DFT results

formula, symmetry, case, theory, theoretical minimum direct band gap [eV], experiment
BaBiS₂F, "P4/nmm, #129", -, PBEsol+D3(BJ), 0.768, -
RbI, P63/mmc, "at 1 GPa, started as P63/mmc", GW (G0W0@PBE), 5.869, "RbI (rocksalt, Fm-3m) at ambient pressure: band gap = 6.1 eV"
AgCu₃O₂, "Cmce, #64", uniaxial strain ε = -2% along [100], PBEsol0, 2.513, -
LiC, Immm, -, GW (G0W0@PBE), 5.663, -
KLiH₂O₂, "P4̄m2, #115", -, PBE0@PBE, 5.946, -
diamond cubic Si, -, -, PBE0, 4.069, smallest direct gap = 3.4 eV (300 K)
PbZnSSe, R3m, on the lattice of PbSnSSe, B3LYP, 1.546, -
AsGa3N4, P3m1, on the lattice of InGa3N4, PW91, 0.954, -
ZrPtS₄, -, "two-dimensional (2D) nanosheet, uniaxially strained in-plane by +2%, normal to a shortest lattice vector, remaining dimensions unchanged", GLLB-SC, 1.807, -
Y3AlN4, R-3m, -, GGA-PBEsol, 1.020, -
YScO₃, "P3m1, #156", -, HSE, 5.750, -
Ge₂Si, "P3m1, #156", -, GGA-PBE, 0.332, -
fergusonite LuTaO₄, "C2/c, #15", -, HSE06+D3(BJ), 5.847, -
K2AgGaF6, Fm-3m, on the lattice of K2AgInF6, HSE06@PBE, 4.336, -
CdMg₃O₄, "Cm, #8", +3.6% shear deformation between [010] and [001], WC, 1.740, -
In₆PtGe₂O₉, "Fm3̄m, #225", +0.5% (001) biaxial strain, HSE06@PBE, 2.315, -